Computed values

DFT (r2SCAN) run on Mg2MoO4 [P4122, tetragonal] finished: critical temperature for antiferromagnetic order = 79 K
DFT (r2SCAN) run on MgCoRuSn [F-43m, cubic] finished: critical temperature for antiferromagnetic order = 439 K, MFA critical temperature Tc = 557 K, maximum spin wave speed c_max = 240 km s⁻¹
DFT (r2SCAN) run on CrIr2Zn2 [I4/mmm, tetragonal] (remark: With all its spins parallel, the crystal lies 64 meV per spin above this order in r2SCAN, which is far more than in the model. So its spins don't follow the model, and none of these values can be relied on) finished: critical temperature for antiferromagnetic order = 183 K, MFA critical temperature Tc = 315 K, ΘCW = 142 K, magnon energy bandwidth = 123 meV, maximum spin wave speed c_max = 15 km s⁻¹
DFT (r2SCAN) run on Ti2Co2Au [P4/mbm, tetragonal] finished: critical temperature for antiferromagnetic order = 201 K, MFA critical temperature Tc = 246 K, ΘCW = 157 K, magnon energy bandwidth = 291 meV, maximum spin wave speed c_max = 58 km s⁻¹, smallest spin wave velocity = 30 km s⁻¹
DFT (r2SCAN) run on CaMn2Bi2 [P21/m] finished: critical temperature for antiferromagnetic order = 119 K, MFA critical temperature Tc = 434 K, ΘCW = -999 K, magnon energy bandwidth = 50 meV; vs experiment: CaMn2Bi2 (P-3m1): Néel temperature = 150 K (by magnetic susceptibility and heat capacity, on a single crystal)
DFT (r2SCAN) run on AgFeGe2O6 [C2/c, monoclinic] finished: critical temperature for antiferromagnetic order = 38 K, MFA critical temperature Tc = 109 K, ΘCW = -152 K, magnon energy bandwidth = 14 meV, maximum spin wave speed c_max = 5.6 km s⁻¹, smallest spin wave velocity = 1.1 km s⁻¹
DFT (r2SCAN) run on Ti2MnCo [Fm-3m] finished: critical temperature for antiferromagnetic order = 214 K, MFA critical temperature Tc = 268 K, ΘCW = 68 K, maximum spin wave speed c_max = 59 km s⁻¹
DFT (r2SCAN) run on TaV2MoO6 [R3] finished: critical temperature for antiferromagnetic order = 472 K, magnon energy bandwidth = 289 meV, maximum spin wave speed c_max = 17 km s⁻¹, smallest spin wave velocity = 6.2 km s⁻¹
DFT (r2SCAN) run on MgCrRh6 [P4/mmm, tetragonal] finished: critical temperature for antiferromagnetic order = 388 K, ΘCW = 413 K, magnon energy bandwidth = 343 meV, maximum spin wave speed c_max = 37 km s⁻¹
DFT (r2SCAN) run on Cs2MnVSe4 [Fddd] finished: critical temperature for antiferromagnetic order = 25 K, MFA critical temperature Tc = 251 K, ΘCW = 16 K, magnon energy bandwidth = 218 meV
DFT (r2SCAN) run on La2CoPdN [P4/mmm, tetragonal] finished: critical temperature for antiferromagnetic order = 181 K, smallest spin wave velocity = 39 km s⁻¹
DFT (r2SCAN) run on LiBiCu2O4 [P4/nmm, tetragonal] finished: critical temperature for antiferromagnetic order = 50 K, MFA critical temperature Tc = 98 K, magnon energy bandwidth = 112 meV, maximum spin wave speed c_max = 55 km s⁻¹, smallest spin wave velocity = 24 km s⁻¹
DFT (r2SCAN) run on Cr2RhIr [Pmmm, orthorhombic] finished: critical temperature for antiferromagnetic order = 810 K, MFA critical temperature Tc = 1290 K
DFT (r2SCAN) run on BaV2As2 [I4/mmm, tetragonal] finished: critical temperature for antiferromagnetic order = 421 K, MFA critical temperature Tc = 723 K, magnon energy bandwidth = 273 meV, maximum spin wave speed c_max = 96 km s⁻¹
DFT (r2SCAN) run on Ti3Mn2Au [P4/mmm] finished: critical temperature for antiferromagnetic order = 1370 K, MFA critical temperature Tc = 1760 K, ΘCW = 1630 K, magnon energy bandwidth = 487 meV
DFT (r2SCAN) run on CoRu2Al3 [P4/mmm] (remark: The state that began with all its spins parallel has lost its moments, and lies 16 meV per spin above this order in r2SCAN, which is far less than parallel spins do in the model. So its spins don't follow the model, and none of these values can be relied on) finished: critical temperature for antiferromagnetic order = 112 K, MFA critical temperature Tc = 148 K, ΘCW = -126 K, smallest spin wave velocity = 48 km s⁻¹
DFT (r2SCAN) run on Mn2CrTaO6 [R3, rhombohedral] finished: critical temperature for antiferromagnetic order = 62 K, MFA critical temperature Tc = 107 K, ΘCW = -238 K, magnon energy bandwidth = 26 meV, maximum spin wave speed c_max = 3.1 km s⁻¹, smallest spin wave velocity = 2.1 km s⁻¹
DFT (r2SCAN) run on Ca4BiS2 [Cmcm, orthorhombic] finished: critical temperature for antiferromagnetic order = 33 K, MFA critical temperature Tc = 106 K, ΘCW = 75 K, magnon energy bandwidth = 338 meV
DFT (r2SCAN) run on RbGdMnTe3 [Cmcm, orthorhombic] finished: critical temperature for antiferromagnetic order = 75 K, MFA critical temperature Tc = 169 K, magnon energy bandwidth = 21 meV
DFT (r2SCAN) run on Ta4W3Fe [Pmmm, orthorhombic] finished: critical temperature for antiferromagnetic order = 184 K, MFA critical temperature Tc = 325 K, ΘCW = 183 K, magnon energy bandwidth = 211 meV, maximum spin wave speed c_max = 33 km s⁻¹
DFT (r2SCAN) run on ScMg4Ag [P4/mmm] finished: critical temperature for antiferromagnetic order = 76 K, ΘCW = 184 K, magnon energy bandwidth = 425 meV
r2SCAN+U run on Sr2CoZrO6 [Fm-3m, cubic] finished: critical temperature for antiferromagnetic order = 5.3 K, MFA critical temperature Tc = 7.1 K, ΘCW = -11 K, magnon energy bandwidth = 4.7 meV, maximum spin wave speed c_max = 3.3 km s⁻¹, smallest spin wave velocity = 2.4 km s⁻¹
DFT (r2SCAN) run on Y2Ru3Si [R-3m] finished: critical temperature for antiferromagnetic order = 235 K, MFA critical temperature Tc = 354 K, ΘCW = 337 K
DFT (r2SCAN) run on KSrRhO3 [C2/m, monoclinic] finished: critical temperature for antiferromagnetic order = 101 K
r2SCAN+U run on Li2EuGeSeS3 [Cm, monoclinic] finished: critical temperature for antiferromagnetic order = 5.2 K, MFA critical temperature Tc = 7.1 K, ΘCW = -7.9 K, magnon energy bandwidth = 0.55 meV, maximum spin wave speed c_max = 0.35 km s⁻¹, smallest spin wave velocity = 0.22 km s⁻¹
DFT (r2SCAN) run on InCrS2 [Cm, monoclinic] finished: critical temperature for antiferromagnetic order = 104 K, ΘCW = -19 K
r2SCAN+U run on EuPdGa3 [Cmcm, orthorhombic] finished: critical temperature for antiferromagnetic order = 31 K, MFA critical temperature Tc = 36 K, magnon energy bandwidth = 3.1 meV, maximum spin wave speed c_max = 1.9 km s⁻¹, smallest spin wave velocity = 1.6 km s⁻¹; vs experiment: Néel temperature = 23 K (by magnetic susceptibility)
DFT (r2SCAN) run on SrFePdP [P4/nmm, tetragonal] finished: critical temperature for antiferromagnetic order = 217 K, smallest spin wave velocity = 9.9 km s⁻¹
DFT (r2SCAN) run on Mg2RhIr5B2 [P4/mbm, tetragonal] finished: critical temperature for antiferromagnetic order = 79 K, MFA critical temperature Tc = 208 K, ΘCW = 186 K
DFT (r2SCAN) run on Ti2AuZn [Pmmm] finished: critical temperature for antiferromagnetic order = 212 K, maximum spin wave speed c_max = 15 km s⁻¹
DFT (r2SCAN) run on Sr2Ru3O8 [C2/m, monoclinic] finished: critical temperature for antiferromagnetic order = 49 K, MFA critical temperature Tc = 348 K, ΘCW = -149 K, magnon energy bandwidth = 81 meV
DFT (r2SCAN) run on V3Al [P4/mmm, tetragonal] (remark: The state that began with all its spins parallel has lost its moments, and lies 95 meV per spin above this order in r2SCAN, which is far less than parallel spins do in the model. So its spins don't follow the model, and none of these values can be relied on) finished: critical temperature for antiferromagnetic order = 1610 K, MFA critical temperature Tc = 1990 K, ΘCW = -451 K, magnon energy bandwidth = 1090 meV, maximum spin wave speed c_max = 230 km s⁻¹, smallest spin wave velocity = 190 km s⁻¹